First-principles data

Calculations on orthorhombic C9H11ClCu2O10 [Cmcm, orthorhombic] with r2SCAN+rVV10 yield a volume of 11.3 Å³/atom.
Calculations on trigonal RbAgFe2Br8 [P-3, trigonal] with r2SCAN+U+rVV10 yield a volume of 30.9 Å³/atom.
Calculations on Zn2MnN3 [Cmc21] with DFT (r2SCAN) yield a volume of 11.2 Å³/atom.
Calculations on CsCdScSe3 [P21/m] with r2SCAN+rVV10 yield a volume of 30.0 Å³/atom.
With DFT (r2SCAN), we obtain for tetragonal FePt9Zn2 [P4/mmm, tetragonal] a volume of 14.7 Å³/atom.
Calculations on Fe6Al2B [P-62m] with DFT (r2SCAN) yield a volume of 11.5 Å³/atom.
Calculations on Sc2W4Ge3C3 [C2/c] with DFT (r2SCAN) yield a volume of 14.0 Å³/atom.
Calculations on LiSr8 [I4/mmm] with DFT (r2SCAN) yield a volume of 52.4 Å³/atom.
With DFT (r2SCAN), we obtain for hexagonal Hf3Zr3CrBi2 [P-62m, hexagonal] a volume of 22.4 Å³/atom.
With r2SCAN+U, we obtain for monoclinic Sr6FeIr2O12 [C2/m, monoclinic] a volume of 13.8 Å³/atom.
Calculations on hexagonal Ti2AlB6 [P6/mmm, hexagonal] with DFT (r2SCAN) yield a volume of 8.5 Å³/atom.
With DFT (r2SCAN), we obtain for tetragonal La2Cu3AuAl4 [P-4m2, tetragonal] a volume of 19.2 Å³/atom.
Calculations on Cs4SiS4 [P42/nmc] with r2SCAN+rVV10 yield a volume of 34.9 Å³/atom.
With DFT (r2SCAN), we obtain for Mg4Pd3Cu [R-3m] a volume of 15.6 Å³/atom.
With r2SCAN+U+rVV10, we obtain for TlAgFe2I8 [C2/m] a volume of 39.6 Å³/atom.
Calculations on tetragonal MgTi2MnRh2Al2 [P-4m2, tetragonal] with DFT (r2SCAN) yield a volume of 14.8 Å³/atom.
With DFT (r2SCAN), we obtain for RbPb2YF8 [Pmmm] a volume of 16.9 Å³/atom.
Calculations on K2LaTa5O15 [P4/mbm] with DFT (r2SCAN) yield a volume of 13.6 Å³/atom.
With DFT (r2SCAN), we obtain for hexagonal Ca10Pt7Ge3 [P63/mcm, hexagonal] a volume of 23.4 Å³/atom. When Ca10Pt7Ge3 (P63/mcm) is measured, the volume is 23.32 Å³/atom (293 K, diffraction).
With DFT (r2SCAN), we obtain for Ra2BiCmO6 [C2/m] a volume of 17.1 Å³/atom.
With DFT (r2SCAN), we obtain for tetragonal Y2CoIr3Ga4 [P-4m2, tetragonal] a volume of 17.5 Å³/atom.
With DFT (r2SCAN), we obtain for rhombohedral Ba2Pd6GaP [R-3m, rhombohedral] a volume of 21.1 Å³/atom.
Calculations on BiIrS [P21/c] with DFT (r2SCAN) yield a volume of 20.5 Å³/atom.
Calculations on CePu2Br6 [C2/m] with r2SCAN+rVV10 yield a volume of 32.3 Å³/atom.